Simulation summary

At the DFT-PBE level, trigonal SrGaSnH (space group P3m1, #156) (in the SrGaGeH lattice) (remark: doubtful: the gap is so narrow that the bands may be crossed or inverted) shows a computed E_g^dir of 1.211 eV.
According to DFT-PBEsol, cubic perovskite potassium metatantalate has a unit cell dimension a of 3.990 Å, a D_calc of 7.006 g/cm3, a mean nearest-neighbour distance of 2.160 Å, a shortest O–X distance (X in the first shell) of 1.995 Å and a maximum first-shell bond length around oxygen of 1.995 Å. In experiments on it, a = 3.989 Å (perovskite, cubic, 298 K) and the density is 7.022 g/cm³ (cubic perovskite, calculated from crystal structure).
At the DFT-PBEsol level, Ti2AlN MAX phase shows a phonon contribution to the basal-plane electrical resistivity at 300 K of 16.56 μΩ-cm, a phonon contribution to the c-axis resistivity at 300 K of 22.42 μΩ-cm, an electron-phonon interaction constant lambda of 0.266 and an electronic MFP λ_e (T = 300 K) of 8.685 nm. In the lab, it shows a resistivity of 35.002 μΩ cm (MAX phase, polycrystal, conductivity of a pellet) and a resistivity of 39 μΩ cm (295 K).
At the DFT (LDA) level, CSi5 (space group I-4m2) (remark: doubtful) shows a DOS within ~0.2 eV of E_F of 0.050 states/eV per atom.
At the PET-MAD-S 1.6 (machine-learned potential) level, tetragonal Cd2PbS3 (space group I-4m2, #119) shows a ΔH_f of -0.68 eV per atom.
According to DFT-PBE, cubic columbium (space group Im-3m, #229) (+1.5% (001) biaxial strain) has a computed bandgap of 0.00 eV. In experiments on unstrained Nb (Im-3m), the band gap is 0 eV (a metal, no gap).
At the EAM (force field) level, hexagonal TiMoCu2 (space group P-6m2, #187) (remark: doubtful: it relaxed to a cell whose proportions differ from the given one's by over 8%; without LO-TO splitting) shows a highest optical phonon frequency at Γ of 258 cm-1.
According to PET-OMAD-S (machine-learned potential), tetragonal ZrAl (space group P4/mmm, #123) (remark: doubtful: the cell and its end members may not have kept one structure) has an alloy formation energy referenced to the Fm-3m phases of zirconium and aluminum of -482.6 meV/atom.